PBE predicts that substitutional Si on the Al site (site 1 of 2) in monoclinic Al2 Ga3 N5 (Cm, #8) (1 of 6 replaced) (remark: doubtful: it includes the strain energy of another functional's geometry) has a substitution energy E_sub of 2.17 eV. PBE gives the (110) surface of L10 CoPt (P4/mmm) (9.4 Å film) a net magnetization of 1.15 μB per atom. HSE06@PBE gives trigonal As1 Ga3 P2(11-20) surface (P3m1, #156) (7.9-Å-thick slab) an electron affinity of 3.79 eV. LDA predicts that a neutral vacancy on the C sublattice in orthorhombic C1 N3 Ta2 W2 (Cmm2, #35) (simulation box of 32 atoms) has an electronic density of states near the Fermi level (within about 0.4 eV) of 0.311 states/eV per atom. SevenNet-l3i5 (machine-learned potential) predicts that the (010) surface of Si2N2O (Cmc21) (8.3 Å film) has a surface energy of 2.08 J/m2. r²SCAN gives neutral antisite Mo on the W sublattice in tetragonal Mo1 O6 W1 (P4mm, #99) (simulation box of 32 atoms) a calculated width of the largest electronic gap close to EF of 0.353 eV and a calculated E_gap (HOMO-LUMO) of 0.353 eV. PBEsol predicts that NiAs-type SnCu(10-10) surface (3.6-Å-thick slab) has a work function of 4.34 eV. HSE06@PBE predicts that a nanosheet of monoclinic Mo4 S1 Se7 (Cm, #8) (1L) has a calculated minimum vertical band gap of 1.927 eV. rev-vdW-DF2 gives a neutral interstitial Cu atom in tetragonal Pb2 S1 Se1 (P4/nmm, #129) (simulation box of 32 atoms) a calculated width of the largest electronic gap close to EF of 0.270 eV and a calculated E_gap (HOMO-LUMO) of 0.000 eV. In the lab, undoped PbS0.5Se0.5 (alloy, Fm-3m) shows a band gap of 0.33 eV (300 K). r²SCAN gives substitutional O on the N site (site 4 of 5) in orthorhombic N5 Nb1 Ta4 (Amm2, #38) (O doping level: 20%) an electronic density of states near the Fermi level (within about 0.4 eV) of 0.243 states/eV per atom. PBEsol predicts that orthorhombic Cu1 Mg1 O2(100) surface (Pmn21, #31) (8.3-Å-thick slab) has a calculated E_gap of 0.00 eV. revPBE gives a neutral N interstitial in hexagonal Mo1 N2 W1 (P63/mmc, #194) (simulation box of 32 atoms) (remark: doubtful: the average over energy may be far from the value at the Fermi level itself, and can even change the other way) an electronic density of states near the Fermi level (within about 0.4 eV) of 0.364 states/eV per atom.